Simulation summary

CuAu-type NaBi by DFT-PBEsol → phonon-limited resistivity at 300 K along the best direction 19.42 μΩ cm, ratio of the highest to the lowest resistivity by direction 2.65, phonon-limited resistivity at 77 K by Ziman's formula 6.01 μΩ cm, rise of the phonon-limited resistivity with temperature at 300 K 0.34 % per K, Drude lifetime of the electrons at 300 K 3.8 fs, plasma energy in PBEsol 7.28 eV
GaAlO3 in R3m, temperature: 300, carriers: electrons, doping: 19 by r2SCAN's bands with HSE06's correction to the gap (with spin-orbit coupling) → calculated band gap with spin-orbit coupling 4.91 eV [expt.: GaAlO3 (alloy, R-3c): band gap 6.45 eV (film, XPS energy-loss onset)]
LuMgRh₂ in #225 by r2SCAN+rVV10 → density 10.20 g/cm³, energy above competing phases -3 meV/atom, cohesive energy 5.29 eV/atom, states at Fermi level 0.43 per eV per atom
CaCu4As2 in R-3m by DFT-r2SCAN → formation energy -0.4 eV per atom
NbMoB₄ in #71 by DFT-r2SCAN → volume 9 Å³ per atom
zinc-blende BeSe in #216 by DFT-r2SCAN → net magnetic moment 0.0 μB per atom
Hf₃Nb₄Pt in #123 by DFT-r2SCAN → formation energy -0.3 eV per atom
Rb2NaYI6 in Fm-3m by the Bethe-Salpeter equation (on r2SCAN's bands) → total oscillator strength of the first bright exciton 3.36 per nm³, height of the lowest singlet exciton above the lowest triplet 124.9 meV, binding energy of the lowest singlet exciton by the Bethe-Salpeter equation 1.105 eV, height of the first bright exciton above the lowest singlet 413 meV
CsBr2F in P4/mmm by r2SCAN+rVV10 → density 4.03 g/cm³, energy above competing phases -6 meV/atom, cohesive energy 2.67 eV/atom
Sr₂Ag₂Te in #164 by r2SCAN+rVV10 → spin polarisation of the current, negative for the minority spin 0.0 %, root-mean-square Fermi velocity 7.76 10⁵ m/s, lowest plasma frequency of any direction 0.26 eV, resistivity times mean free path 34.3 10⁻¹⁶ Ω m², resistivity times mean free path, along the best axis 23.0 10⁻¹⁶ Ω m², highest plasma frequency of any direction 4.17 eV
Li₂AgSi₂ in #141 by linear response in PBEsol → electron-phonon coupling λ 0.28
Ca₂ReO₅(CN) in #6 by r2SCAN+rVV10 → volume 16 Å³ per atom